Computed values

[r2SCAN meta-GGA] ScFe4Al8 (I4/mmm): ρ = 4.36 g/cm^3, energy above the lowest-energy combination of other phases = -32 meV atom⁻¹, cohesive energy of the solid = 4.33 eV per atom, density of states at the Fermi level = 0.45 per eV per atom
[r2SCAN meta-GGA] orthorhombic Sc₂TiN₃ (Immm, orthorhombic): ΔHf = -2.10 eV per atom
[r²SCAN+rVV10, from the Fermi surface] tetragonal YTlSn (I4₁/amd, tetragonal): ⟨ωp⟩ = 4.03 eV
[r2SCAN meta-GGA] Mg3HgS4 (Pmn21), (010) surface: surface formation energy = 0.44 J m-2
[HSE06 hybrid DFT] BaCuScS3 (Cmcm): calculated minimum direct energy gap = 2.00 eV; vs observed: band gap 2.06 eV (powder, diffuse reflection spectroscopy)
[r²SCAN+D4] trigonal TiTeS (P3m1, trigonal): second-largest principal plasma energy ħω_p as a fraction of the largest = 1, solar absorptance of a flat surface = 55 %
[Boltzmann equation in r²SCAN+rVV10] orthorhombic Sn₃Se₄ (Pbam, orthorhombic), temperature: 300: r2SCAN BTE mode-averaged phonon linewidth normalized by frequency at 300 K = 3.53 %, off-diagonal fraction κOD/κL at 300 K (BTE, r2SCAN) = 13.77 %
[perturbation theory (r²SCAN)] chalcopyrite BeSnAs₂, temperature: 900, bands: hse06, carriers: holes, doping: 19: ε∞ (AMSET input) = 11.5